* Sr2AgSi3 (Fmmm): r²SCAN E_form -0.5 eV atom⁻¹
* double perovskite Cs₂NaInF₆: r²SCAN V/N 18 A^3/atom; vs expt.: volume = 17.65 Å³/atom (diffraction)
* Rb₂NiMnCl₆ (P4/mmm, #123): r2SCAN+U+rVV10 volumetric mass density 3.46 g cm⁻³, energy relative to competing phases 18 meV/atom
* BaCuH3 (P63mc): r²SCAN volumetric mass density 4.95 g cm⁻³, E_coh 2.97 eV atom⁻¹
* LiCuFeF₆ (P4₂nm, #102): r2SCAN+U magnetic moment per atom 0.0 μ_B/atom
* KCoO₂ (P4/mmm, #123): r2SCAN+U (remark: the magnetic order is undecided) largest local moment 2.56 μ_B, spontaneous magnetization 0.65 T, absolute value of the spin polarization at EF 23 %, energy change from FM to the most stable non-FM ordering 2 meV per magnetic atom
* Hg2Ni3F12 (R-3): r2SCAN+U calculated VBM–CBM gap 1.3 eV
* potassium pyrovanadate (K₄V₂O₇) (C2, #5): HSE calculated Eg (direct) 5.18 eV
* cubic antiperovskite lithium oxychloride: GGA-PBE E_form -1.8 eV atom⁻¹
* Pt5GaP (P4/mmm): r²SCAN V/N 15 A^3/atom
* LaPd₂As₂ (I4/mmm, #139): r²SCAN bulk modulus 112 GPa
* ZrGa (I4₁/amd, #141): GGA-PBE volumetric mass density 6.88 g cm⁻³, energy relative to competing phases -39 meV/atom, E_coh 5.05 eV atom⁻¹, electronic DOS g(EF) 0.54 per eV per atom
* AgSeS₂ (C2, #5), without spin polarization: GGA-PBE volumetric mass density 3.96 g cm⁻³, E_coh 2.75 eV atom⁻¹
* Na2OsTaO6 (P21/c): r2SCAN+rVV10 volumetric mass density 7.57 g cm⁻³, energy relative to competing phases 8 meV/atom, E_coh 5.83 eV atom⁻¹, electronic DOS g(EF) 0.05 per eV per atom
* CaSO4·2H2O (C2/c): r2SCAN+D3 V/N 10 A^3/atom; vs expt.: volume = 10.32 Å³/atom (320 K, diffraction)
* GdPd₂Au₂ (Cmmm, #65): r²SCAN magnetic moment per atom 0.0 μ_B/atom
* NiTiF6 (R-3): r2SCAN+U+rVV10 V/N 12 A^3/atom
* Zn₂GeS₄ (I4̄2m, #121): GGA-PBE magnetic moment per atom 0.0 μ_B/atom
* Ra₂InO₃Cl (P4/nmm, #129): r²SCAN E_form -2.5 eV atom⁻¹
* Sr₂LuTaO₆ (Fm3̄m, #225): r²SCAN V/N 14 A^3/atom
* La₂Mn₂GaGe₃ (I4̄m2, #119): r²SCAN E_form -0.7 eV atom⁻¹
* NdRu2Zn2B (P4/mmm): GGA-PBE volumetric mass density 8.33 g cm⁻³, energy relative to competing phases -16 meV/atom, electronic DOS g(EF) 0.53 per eV per atom
* TaSbO₃ (F4̄3m, #216): r2SCAN+D4 volumetric mass density 7.81 g cm⁻³, energy relative to competing phases 222 meV/atom
* Cs₂NiAuO₄ (C2/m, #12): r2SCAN+U volumetric mass density 5.20 g cm⁻³, energy relative to competing phases 0 meV/atom
* I-gold(I) bromide (I4₁/amd, #141): DD-r2SCANH with spin-orbit coupling DD-r²SCANH direct–fundamental gap difference Eg,dir − Eg 0.00 eV
* HgWSe₂ (P6̄m2, #187): r2SCAN+rVV10 calculated VBM–CBM gap 0.8 eV
* Rb₂WBr₆ (P4/mnc, #128): r2SCAN+U+rVV10 calculated Eg (direct) 1.45 eV
* ScPt2Al (P63/mmc): r²SCAN magnetic moment per atom 0.0 μ_B/atom
* CsRbNi₂F₆ (Fm3̄m, #225), element: Ni: harmonic phonons (r2SCAN+U, with PBE+U's Born charges) lowest optical phonon frequency at Γ from r2SCAN+U (negative if imaginary) 100 cm^-1, max. phonon frequency at q = 0 (r2SCAN+U, without NAC) 459 cm^-1, lowest phonon frequency at cell-doubling wave vectors (r2SCAN+U, negative if imaginary) 79 cm^-1, largest imaginary phonon frequency (r2SCAN+U, reported as negative, 0 if none) 0 cm^-1, phonon ω_max (r2SCAN+U) 459 cm^-1, r²SCAN+U mean phonon frequency ⟨ω⟩ 219 cm^-1
* TlCu3Te2 (C2/m): r²SCAN E_form -0.1 eV atom⁻¹; vs expt.: TlCu3Te2 (phase not stated): formation enthalpy = -115.2 kJ/mol (298 K, EMF)
* Ga4P5H3 (P1): r²SCAN V/N 18 A^3/atom
* GdNi₃B (Pm3̄m, #221): r²SCAN largest local moment 7.01 μ_B, spontaneous magnetization 1.49 T, absolute value of the spin polarization at EF 39 %, energy change from FM to the most stable non-FM ordering 15 meV per magnetic atom